Simulation summary

Al2C (P63/mmc), (10-10) surface, 13.5 Å film by PET-OMAD-S (machine-learned potential) -> surface energy per unit area 1.19 J m⁻²
kagome-staircase Ni3V2O8, Zn at the vanadium position, 1 in every 4 substituted by DFT-r2SCAN -> substitutional energy 6.97 eV
Fe3O4 (I41/amd) by DFT-r2SCAN -> mean density of states in a window of roughly ±0.4 eV centred on EF 0.478 states/eV per atom, degree of spin polarisation around EF -99.90 %, largest on-site spin moment 3.962 μ_B; vs experiment: Fe3O4 (Fd-3m): ordered moment 4 μB (powder, for Fe, 298 K, A (tetrahedral) site, room temperature uncertain)
monoclinic Zr3Ta2C5 (C2/m, monoclinic), (100) facet, t_film = 9.3 Å by r²SCAN+SOC -> electron work function 4.63 eV
tetragonal Ba3Nb2S7 (I4/mmm, tetragonal), neutral vacancy on the S sublattice (site 1 of 3), 24-atom host supercell, chemical potentials taken from the elemental phases by DFT-HSE06 (remark: doubtful: it includes the strain energy of another functional's geometry) -> formation enthalpy 2.62 eV
orthorhombic Mg3Y2Co2 (Cmmm, orthorhombic), (100) facet, t_film = 7.4 Å by DFT-r2SCAN -> mean density of states in a window of roughly ±0.2 eV centred on EF 0.905 states/eV per atom
triclinic Nb3S5 (P1, triclinic), neutral vacancy on the S sublattice (site 5 of 10), 32-atom host supercell by AK13 -> calculated energy gap between occupied and unoccupied states 0.051 eV
monoclinic Mo3Co2PtAl2 (Pm, monoclinic), neutral Al on the Mo site (site 3 of 3), 32-atom host supercell by DFT-r2SCAN -> degree of spin polarisation around EF -14.22 %, largest on-site spin moment 1.880 μ_B
Ga2Te5 (I4/m), S substituting for Ga, 1 in 8 by DFT-HSE06 -> calculated largest eigenvalue gap in the neighborhood of the Fermi level 0.664 eV, calculated energy gap between occupied and unoccupied states 0.175 eV, total spin magnetic moment of the cell 1 μ_B, largest on-site spin moment 0.236 μ_B; vs experiment: Ga2Te5 (I4/m): smallest direct gap 1.36 eV (film, optical absorption corrected for scattering)
tetragonal TiNb (P4/mmm, tetragonal), (110) facet, t_film = 12.1 Å by vdW-DF-cx (remark: doubtful: it includes the strain energy of another functional's geometry) -> surface energy per unit area 2.30 J m⁻²
Cd7ZnS5Se3 (P3m1), As substituting for Se (site 1 of 3), 1 in 9 by r²SCAN+D4 -> substitutional energy 2.15 eV
CsCl-type CoSi (Pm-3m, cubic), W at the Co position, with 12.5% tungsten by PBEsol+DMFT -> largest long-lived d-shell local moment in the paramagnetic state 0.250 μ_B, maximum short-time (τ = 0) d-shell moment 1.330 μ_B
MnS2O6F2 (P-3) by r²SCAN+D3(BJ) -> mean atomic volume 13.8 Å³ per atom
monoclinic Y6As5Bi (C2/m, monoclinic), (010) facet, t_film = 6.2 Å by DFT-PBEsol -> surface energy per unit area 1.61 J m⁻²
ZrSnS2Se2 (Cm), sheet, 1 layer by r²SCAN+D3(BJ) -> cleavage energy 0.30 J m⁻²
Ba2ZrTiO6 (Fm-3m), neutral Ti interstitial, 30-atom cell, from the pure elements by DFT-PBEsol (remark: doubtful) -> formation enthalpy 4.49 eV